Compound  Symmetry  System  Theory  Remark  Result  expt.
Cs$_{2}$MnS$_{2}$ (cesium manganese sulfide)  Ibam  -  PBEsol  -  volumetric mass density 4.033 g/cm^3; average nearest-neighbor distance 2.841 Å; unit-cell edge length a 7.223 Å; b-axis lattice constant 13.73 Å; lattice parameter c 6.391 Å; average nearest-neighbor distance at the 4-coordinate Mn site 2.412 Å  a = 7.589, b = 13.781, c = 6.414 Å (diffraction, on the paper's own axes)
Ge$_{5}$Si$_{2}$C$_{3}$  Cm  -  LDA  -  calculated electronic band gap 0.00 eV  -
Sr$_{2}$ZrRuO$_{6}$ (strontium zirconium ruthenium oxide)  I4/m  -  PBEsol  doubtful: it includes the strain energy of another functional's geometry  ΔH$_{f}$ -2.67 eV per atom  -
Rb$_{3}$ScV$_{2}$O$_{8}$ (rubidium scandium vanadium oxide)  P$\bar{3}$m1  -  PBE+U  -  net magnetization 0.00 μB per atom  -
Sn3Ge13  P3m1  -  PET-OMat-S (machine-learned potential)  without LO-TO splitting  highest optical phonon frequency at Γ 263 cm-1  -
Na2FeCdAs2  P-4m2  spins alternating (110) planes  PBE  doubtful  D(E) averaged from about 0.4 eV below to about 0.4 eV above E$_{F}$ 0.592 states/eV per atom  -
ScGe$_{2}$SbS$_{5}$  -  2D form  HSE06  -  calculated direct band gap 1.181 eV  -
Ti$_{2}$SiGe  Pmmm  -  PET-OMat-S (machine-learned potential)  without LO-TO splitting  highest optical phonon frequency at Γ 355 cm-1  -